First-principles data

Within HSE06, ordered KHf0.5Zr0.5O3 (No. 8) is found to have a shear modulus (VRH average) of 47.13 GPa, an E_Hill of 123.7 GPa, a mixing enthalpy with respect to C2/m KHfO3 and C2/m KZrO3 of 0.012 meV atom⁻¹, a Poisson's ratio from the Hill-averaged bulk and shear moduli of 0.312, a polycrystalline P-wave velocity of 5.801 km s⁻¹ and an isotropic aggregate VS of 3.030 km s⁻¹.
a (1 0 0)-oriented SrRhGe3 surface (No. 107) (slab thickness = 6.6 Å) was studied in PET-OMat-S (machine-learned potential), where its surface formation energy equals 0.74 J m-2.
FeCo5Ga6 (No. 71) was studied in HISS, where its calculated band gap equals 0.00 eV.
When undoped AgBr0.75I0.25 (alloy, Fm-3m) is measured, the band gap is 2.45 eV (4.2 K, analysis of the indirect optical absorption edge). Within HSE06, a neutral I vacancy in ordered AgBr0.75I0.25 (No. 121) (32-atom host supercell) (remark: doubtful: the moment doesn't fit the electron count, so bands are partly filled on this k-mesh) is found to have a calculated maximum gap around the Fermi energy of 1.486 eV, a calculated gap between the highest occupied and lowest unoccupied levels of 0.000 eV, a total spin moment ms of the cell of 0.500 μ_B and a maximum local spin moment of 0.025 μ_B.
Within PET-OMAD-S (machine-learned potential), TiTa4Mo5 (No. 123) is found to have a shear modulus (VRH average) of 41.96 GPa, an E_Hill of 117.7 GPa, an elastic stiffness constant C11 of 292.2 GPa, an elastic stiffness constant C12 of 157.5 GPa, an elastic stiffness constant C13 of 157.0 GPa and an elastic stiffness constant C33 of 289.3 GPa.
A nanosheet of ordered GeS0.25Se0.75 (No. 11) (thickness 1 layer) was studied in rVV10, where its cleaving energy equals 0.50 J m-2.
Zr3TaWC5 (No. 160) was studied in HSE06, where its electronic DOS in a window of about ±0.4 eV centered on the Fermi energy equals 0.205 states/eV per atom.
Within rVV10, an As dopant on a S site (site 1 of 2) in ordered ZrS0.5Se1.25Te0.25 (No. 156) (1 of 6 replaced) is found to have an electronic DOS in a window of about ±0.4 eV centered on the Fermi energy of 0.254 states/eV per atom.
A neutral C-on-N antisite in Nb2CN (P-6m2) (32-atom cell) was studied in LAK, where its electronic DOS in a window of about ±0.4 eV centered on the Fermi energy equals 0.400 states/eV per atom.
Within MACE-MPA-0 (machine-learned potential), Zr12ON3 (No. 149) is found to have an isotropic aggregate VS of 2.759 km s⁻¹ and a Debye temperature from elastic constants of 349.8 K.
Within HSE06, Bi substituting for Sb in HgSbAs (P3m1) (1 in 9) (remark: doubtful: it relaxed to a cell whose proportions differ from the given one's by over 8%) is found to have a substitution energy of 0.00 eV.
a (0001)-oriented FeRh4Si2 surface (No. 166) (slab thickness = 19.9 Å) was studied in SOGGA, where its calculated band gap equals 0.00 eV.